Ge$_5$SSe$_3$Te in R3m, #160, biaxially strained by -1% in the (0001) plane by HSEsol => theoretical band gap E$_g$ 0.31 eV
theta-Al$_2$O$_3$, biaxially strained by +1% in the (001) plane by GGA-PBEsol => atomic volume 9.6 Å³ per atom [lab value: unstrained Al2O3 (C2/m): volume = 9.37 Å³/atom (diffraction)]
NaZnCdGaO$_4$ in I$\bar{4}$, #82 by GGA-PBEsol => electron effective mass m* 0.21 m_e
SrThBr$_6$ in R$\bar{3}$, #148, biaxially strained by -1% in the (0001) plane by GGA-PBEsol (remark: without LO-TO splitting) => highest Γ-point phonon frequency 187 cm⁻¹
Cu$_4$SiGeS$_4$Te$_2$ in Cm, #8 by MACE-MPA-0 (machine-learned potential) => atomic volume 21.1 Å³ per atom
Ta6WPt in I4/mmm by MACE-MPA-0 (machine-learned potential) => shear modulus (VRH average) 70.98 GPa, polycrystalline Young's modulus (Hill) 194.8 GPa, elastic constant C$_{11}$ 360.8 GPa, elastic constant C$_{12}$ 188.6 GPa, elastic constant C$_{13}$ 214.1 GPa, elastic constant C$_{33}$ 327.6 GPa
AlB2-type ScB$_2$, biaxially strained by -0.8% in the (0001) plane by TM => DOS within ~0.2 eV of E$_F$ 0.303 states/eV per atom, average Fermi velocity 6.202 10⁵ m/s, E$_{strained}$ − E$_{unstrained}$ 2.401 meV atom⁻¹, average in-plane stress (tensile positive) -4.351 GPa
HfSc$_3$Ir$_2$ in Fmm2, #42 by SevenNet-0 (machine-learned potential) => shear modulus (VRH average) 6.24 GPa, polycrystalline Young's modulus (Hill) 18.38 GPa, Hill-averaged Poisson ratio 0.472, polycrystalline longitudinal sound velocity 3.504 km/s, speed of sound (shear waves, polycrystal) 0.806 km/s, Debye temperature derived from elastic moduli 100.8 K
Mg$_2$ScAg in P4mm, #99, cell parameters taken from Mg$_2$ScCu by HSE => DOS within ~0.2 eV of E$_F$ 0.391 states/eV per atom, average Fermi velocity 8.114 10⁵ m/s
HfNi$_5$ in Cmmm, #65, cell parameters taken from HfPd$_5$ by HSE12s => DOS within ~0.2 eV of E$_F$ 0.498 states/eV per atom, spin polarisation in the vicinity of the Fermi level -22.16 %, maximum spin magnetic moment on a single atom 1.019 μB
cubic perovskite KTaO$_3$, [001] axis strained by +2.4%, remaining dimensions unchanged by HSE => theoretical band gap E$_g$ 3.47 eV [lab value: unstrained KTaO3 (Pm-3m): band gap = 3.5 eV (powder, diffuse reflectance)]
Al$_4$Sn$_2$TeS in I$\bar{4}$, #82 by PET-MAD-S 1.6 (machine-learned potential) (remark: without LO-TO splitting) => highest Γ-point phonon frequency 339 cm⁻¹
NaSe in C2/m, on the lattice of NaS by r²SCAN => theoretical band gap E$_g$ 0.93 eV
Ca$_2$CdI$_6$ in P$\bar{3}$1m, #162 by HSE06+BSE => refractive index at 589 nm including excitonic effects 2.217
Ca$_2$ZrGeN$_4$ in P2/m, #10, at a pressure of 4 GPa by mTASK => theoretical lowest direct bandgap 1.633 eV
BaCa2Mg in P4/mmm by MACE-MPA-0 (machine-learned potential) => lowest zone-centre optic mode frequency (negative when imaginary) 61.19 cm⁻¹